First-principles data

| Compound | Space group | Case | Functional | Remark | Result | expt. |
|---|---|---|---|---|---|---|
| Br2 I2 Sn1 | C2/c | - | DFT-LDA | doubtful: it includes the strain energy of another functional's geometry | heat of formation -0.88 eV/atom | - |
| Mn3CoSn4 | P4/mmm | - | AM05 | - | magnetization M 1.22 μB/atom | - |
| Bi1 Ca4 Cl1 S2 | I4/mmm | - | GGA-PBEsol | - | compression modulus 46 GPa | - |
| cinnabar (HgS) | P3221 | -1.5% biaxial strain in the (11-20) plane | HSE06+D3 | - | average volume per atom 24.9 Å3/atom | unstrained HgS (P3221): volume = 23.55 Å³/atom (diffraction) |
| Fe1 Pt1 Se1 | P-3m1 | on the lattice of FeNiSe | DFT-LDA | - | DOS near EF (about ±0.2 eV) 0.792 states/eV per atom; spin polarization P close to the Fermi level -3.62 %; largest on-site spin moment 0.936 μ_B | - |
| Al2 Mg1 S2 Se2 | C2 | - | DD-r²SCANH | - | calculated electronic band gap 4.28 eV | - |
| Y4P3Bi | Pm-3m | at 2 GPa | DFT-LDA | - | optical reflectance for 589 nm light 37.28 %; real part of the complex refractive index at 589 nm 3.043; extinction coefficient at 589 nm 1.750; real part of the complex refractive index at 193 nm 1.701; extinction coefficient at 193 nm 2.137 | - |
| LiIn2BiSe2 | I-4m2 | - | r²SCAN | - | compression modulus 34 GPa | - |
| Ag1 Cu1 La2 O8 Sr2 | Amm2 | - | PBEsol+DMFT | - | largest long-lived d-shell local moment in the paramagnetic state 0.004 μ_B; largest instantaneous d-shell magnetic moment 0.412 μ_B | - |
| rock-salt vanadium nitride | Fm-3m | - | GFN1-xTB (tight binding) | without LO-TO splitting | ω_max(Γ) 350 cm⁻¹ | - |
| Ba3Y4O9 | R3 | +2% biaxial strain in the (10-10) plane | GGA-PBEsol | - | E(ε) − E(0) 7.532 meV/atom; mean biaxial stress (tension positive) 3.759 GPa | - |
| Al5 Ir1 Ni3 Ru1 | P-1 | P-1 order with 33% unlike pairs | GGA-PBEsol | - | average volume per atom 13.4 Å3/atom | - |
| ordered In₀.₇₅Ga₀.₂₅As | Amm2 | +1.5% biaxial strain in the (001) plane | GGA-PBEsol | - | average volume per atom 28.7 Å3/atom | - |
| Br2 Pd1 S6 | P-1 | - | rev-vdW-DF2 | - | average volume per atom 23.4 Å3/atom | - |
| Ca4 Pd1 Se6 | R-3c | - | GGA-PBEsol | - | average volume per atom 23.8 Å3/atom | - |
| CaHgPH | P63mc | - | SevenNet-l3i5 (machine-learned potential) | - | single-crystal elastic constant C44 28.01 GPa; VRH Poisson's ratio 0.301; longitudinal wave velocity of the polycrystalline aggregate 4.062 km s⁻¹; polycrystalline transverse sound velocity 2.167 km s⁻¹; Debye characteristic temperature from elastic data 270.0 K | - |